Simulation summary

Crystal, Symmetry, Case, Functional, Remark, Result, measured
Cs2F6GaNa, Fm-3m, -, HSE, -, computed electronic band gap 8.36 eV, -
ordered CdS0.2Te0.8, R3m, -, CHGNet 0.3.0 (machine-learned potential), without LO-TO splitting, maximum zone-center phonon frequency (no LO-TO splitting) 190 1/cm, -
Al2Cu4ScZn, P4/mmm, -, MACE-MPA-0 (machine-learned potential), without LO-TO splitting, maximum zone-center phonon frequency (no LO-TO splitting) 283 1/cm, -
O3PtSr, Cmcm, -, GGA-PBEsol, -, formation energy per atom -1.61 eV atom⁻¹, -
Pt3SiY2, R-3m, -, GGA-PBEsol, -, volume per atom 17.6 Å³ per atom, -
GaSi2Y, P4/mmm, -, MACE-MPA-0 (machine-learned potential), -, formation energy per atom -0.30 eV atom⁻¹, -
Mg3NF3, Pm-3m, -, PET-OMAD-S (machine-learned potential), without LO-TO splitting, maximum zone-center phonon frequency (no LO-TO splitting) 591 1/cm, -
ordered Sn0.4Ge0.6Se0.4Te0.4S0.2, Cm, -, HSE, doubtful: it includes the strain energy of another functional's geometry, mixing enthalpy with respect to Cm Sn2Ge3Se2Te3 and Cm Sn2Ge3Se2S3 23.96 meV/atom, -
ordered In1.5Al0.5O3, P-6m2, -, GW (G₀W₀@HSE06), -, computed smallest direct gap 3.761 eV, -
BaGaInPd, R3m, -, r²SCAN, -, bulk resistivity at room temperature 64.2 uOhm cm, -
WZrGe2, P-6m2, -, GGA-PBEsol, -, bulk modulus B0 158 GPa, -
Ba3S2Se, P-3m1, -, revTPSS, -, formation energy per atom -2.21 eV atom⁻¹, -
Ag2O6TeZn2, C2/m, -, GGA-PBEsol, -, d_min(Ag–first shell) 2.078 Å; longest Ag bond length in the first coordination shell 2.078 Å, -
ClI2Li3, Imm2, +1.5% biaxial strain parallel to (001), r²SCAN, -, computed smallest direct gap 4.896 eV, -
As3In5O2S, Pmm2, -, r²SCAN, -, average bond length from O to its 2 closest atoms 2.150 Å, -
IrTaZn, Imm2, -, r²SCAN, -, "electronic DOS in a window of about ±0.2 eV centered on the Fermi energy 0.507 states/eV per atom; average Fermi velocity 5.174 10⁵ m/s; isotropically averaged Drude plasma energy 5.049 eV; product of resistivity and electron mean free path, averaged over directions 11.07 10⁻¹⁶ Ω m²", -
CoGe, Pnma, "-3% biaxial strain in the (010) plane, other dimensions held", DFT-LDA, -, electronic DOS in a window of about ±0.2 eV centered on the Fermi energy 0.776 states/eV per atom, -
AlMoTi2, Ama2, -, HSE, -, computed electronic band gap 0.00 eV, -
Al2BaBi2O7, R32, -, r2SCAN+rVV10, doubtful: it includes the strain energy of another functional's geometry, formation energy per atom -2.50 eV atom⁻¹, -
B2Ni, Pmmn, -, HSE, without LO-TO splitting, maximum zone-center phonon frequency (no LO-TO splitting) 935 1/cm, -
Cu4Si2S4TeSe, Cm, -, GGA-PBEsol, doubtful, static dielectric constant ε0 12.4, -
AuSbSr2, Fm-3m, -, r²SCAN, -, volumetric mass density 6.685 g/cm3; average nearest-neighbour interatomic distance 3.416 Å; lattice parameter a 7.888 Å; average Sb-site bond length (6 nearest neighbors) 3.416 Å, -
H2S3SeY2, Pm, -, PET-OMat-S+D3(BJ) (machine-learned potential), -, volume per atom 21.4 Å³ per atom, -
K3O4V, I-42m, -, GGA-PBEsol, -, volume per atom 19.8 Å³ per atom, volume 17.82 Å³/atom (diffraction)
CrNb5, Cmmm, -, HSE12s, -, electronic DOS in a window of about ±0.2 eV centered on the Fermi energy 0.982 states/eV per atom, -
MgO, F-43m, -, PET-OMAD-S (machine-learned potential), -, isotropic shear modulus μ (Hill approximation) 49.57 GPa; E_VRH 130.5 GPa; c11 151.8 GPa; c12 101.6 GPa; c44 77.92 GPa; VRH Poisson's ratio 0.316, "MgO (Fm-3m): shear modulus 128 GPa (recommended reference value G0, fully dense); MgO (cubic, Fm-3m): Young's modulus 320 GPa, Poisson's ratio 0.18"
CuNi2PdSc4, R-3m, -, r²SCAN, -, volume per atom 16.5 Å³ per atom, -
anatase O2Ti, -, uniaxial [001] strain of -0.8%, GFN1-xTB (tight binding), -, volume per atom 10.1 Å³ per atom, "unstrained O2Ti (I41/amd): volume 11.37 Å³/atom (298 K, diffraction)"
Hf2N2Se, Immm, -, r²SCAN, -, formation energy per atom -1.94 eV atom⁻¹, -
Ag2O3, Fdd2, uniaxial [001] strain of -1.5%, r²SCAN, -, computed electronic band gap 0.70 eV, -
FeGeRhRu, F-43m, -, HSE, without LO-TO splitting, maximum zone-center phonon frequency (no LO-TO splitting) 241 1/cm, -
SeSiZr3, Cmcm, -, r²SCAN, -, volume per atom 20.8 Å³ per atom, -